Computed values

DFT (PBEsol) gives Li1 Ni1 O2 (space group I41/amd, No. 141) a volume of 8.0 Å³ per atom.
PET-OMat-S (machine-learned potential) predicts that Ge6 Nb1 V2 (space group C222, No. 21) has a volume of 15.5 Å³ per atom.
r2SCAN meta-GGA gives Ge4 Mo1 W1 (space group F222, No. 22) a volume of 15.1 Å³ per atom.
rev-vdW-DF2 predicts that Al1 Br1 F1 (space group P-1, No. 2) has a volume of 21.9 Å³ per atom.
DFT (PBEsol) gives B2 Ga1 Lu1 O6 (space group R-3, No. 148) (-1.5% biaxial strain parallel to (0001)) a volume of 9.7 Å³ per atom.
DFT (PBEsol) gives Fe1 Ru4 Zr1 (space group F-43m, No. 216) a volume of 15.2 Å³ per atom.
r2SCAN meta-GGA gives Fe3 Ni2 Pt1 (space group P3m1, No. 156) a volume of 12.4 Å³ per atom.
WC predicts that Ag2 Cu1 In1 (space group P3m1, No. 156) (pressurized to 16 GPa) has a volume of 15.3 Å³ per atom.
DFT-LDA gives Ge2 U1 (space group Cmmm, No. 65) (+3% biaxial strain parallel to (100)) a volume of 19.4 Å³ per atom.
GFN1-xTB (tight binding) gives Ge5Si8C (space group R3m) (-3% biaxial strain in the (0001) plane) a volume of 20.3 Å³ per atom.
DFT-LDA gives Cu1 Ni1 Sn1 (space group I4mm, No. 107) (pressurized to 8 GPa) a volume of 13.1 Å³ per atom.
r2SCAN+rVV10 predicts that Nb2 Si6 Ta1 (space group P1, No. 1) has a volume of 14.4 Å³ per atom.
rVV10 gives C6H14N4O4Te2 (space group P-1, No. 2) (pressurized to 1 GPa) a volume of 10.7 Å³ per atom.
r2SCAN meta-GGA predicts that CrGa (space group Pm-3m) has a volume of 14.7 Å³ per atom. Experiment gives CrGa (R-3m) a volume of 13.78 Å³/atom (diffraction).
Tersoff (force field) predicts that Ge1 Si2 (space group P-3m1, No. 164) has a volume of 20.9 Å³ per atom.
rev-vdW-DF2 gives Bi1 Sb1 W1 (space group I4/mmm, No. 139) (uniaxially strained by -0.8% along [001]) a volume of 25.4 Å³ per atom.
DFT (PBEsol) predicts that Cu2HgIn2S5 (space group Cm) has a volume of 21.7 Å³ per atom.
HSEsol gives Ag1 Cr1 Pd2 (space group P4/mmm, No. 123) (pressurized to 16 GPa) a volume of 13.8 Å³ per atom.
MACE-MPA-0 (machine-learned potential) gives Pt2NiCu2Al5 (space group Cm) a volume of 14.7 Å³ per atom.
DFT-LDA predicts that AlSiTe3 (space group C2/m) has a volume of 28.0 Å³ per atom.
DFT (PBEsol) predicts that Ba1 Ir1 K2 O5 (space group Immm, No. 71) (pressurized to 6 GPa) has a volume of 14.6 Å³ per atom.
DFT (PBEsol) gives Fe1 Ni9 Ti2 (space group P4/mmm, No. 123) a volume of 11.1 Å³ per atom.
optB88-vdW gives Nb4W5 (space group P-3m1) a volume of 16.9 Å³ per atom.
BEEF-vdW gives Ag3 Fr1 Rb2 Sb2 (space group R-3m, No. 166) a volume of 37.9 Å³ per atom.
PET-MAD-S 1.6 (machine-learned potential) gives Ba2 Bi1 O6 Sb1 (space group R-3, No. 148) (+0.5% biaxial strain parallel to (0001)) a volume of 15.8 Å³ per atom. In the lab, unstrained Ba2 Bi1 O6 Sb1 (R-3) shows a volume of 15.66 Å³/atom (diffraction).
r2SCAN meta-GGA gives Ga1 Li1 Yb1 (space group P-6m2, No. 187) a volume of 21.1 Å³ per atom.
PET-OMat-S (machine-learned potential) gives Ag2 In1 Sb1 Te4 (space group C2, No. 5) a volume of 36.7 Å³ per atom.
MS-B86bl gives Mn1 O3 Sr1 (space group R-3c, No. 167) (remark: not the ground state) a volume of 11.3 Å³ per atom. Measurements on Mn1 O3 Sr1 (P63/mmc) find a volume of 11.64 Å³/atom (diffraction).
PET-MAD-S 1.6+D3(BJ) (machine-learned potential) predicts that rock-salt KBr (space group Fm-3m, No. 225) has a volume of 35.0 Å³ per atom. In the lab, it shows a volume of 35.69 Å³/atom (diffraction).
DFT-LDA gives Pb2YNbO6 (space group C2/m) (+2.4% biaxial strain in the (001) plane) a volume of 14.2 Å³ per atom.
PET-MAD-S 1.6 (machine-learned potential) predicts that Cr1 Nb6 (space group C2/m, No. 12) (+3% biaxial strain parallel to (010)) has a volume of 17.8 Å³ per atom.
r2SCAN meta-GGA gives ZnCu2O3 (space group Cmmm) a volume of 10.3 Å³ per atom.